First-principles data

Formula, Symmetry, Case, measured, Method, Remark, Result
HgZnSeTe, Pmm2, -, -, DFT-HSE06, -, theoretical bandgap energy 0.68 eV
fluorite-type strontium chloride, -, -, volume = 28.30 Å³/atom (diffraction), DFT-r2SCAN, -, atomic volume 28.5 A^3/atom
B5N2P2As, Cm, -, -, DFT-PBE, -, theoretical bandgap energy 0.16 eV
Hf2TiVO8, C2/m, "biaxially strained by -2.4% in the (001) plane, cell otherwise fixed", -, DFT-PBE, -, magnetic moment per atom 0.08 Bohr magnetons per atom
rock-salt SrTe, Fm-3m, -1.6% biaxial strain in the (001) plane, -, MACE-MPA-0 (machine-learned potential), -, min. optical phonon freq. at Γ (imag. as negative) 103.6 1/cm
Ga2TeSe, Fmmm, +1% biaxial strain in the (001) plane, -, DFT-PBE, -, atomic volume 27.0 A^3/atom
Mg4S3Te, P3m1, -, -, PBEsol+D3, -, E_form -1.33 eV per atom
BiRuFe2O6, R3, -, -, DFT-PBEsol, doubtful, lattice constant a 5.284 Å; c lattice constant 14.01 Å; mass density 7.613 g/cc; average nearest-neighbor distance 1.978 Å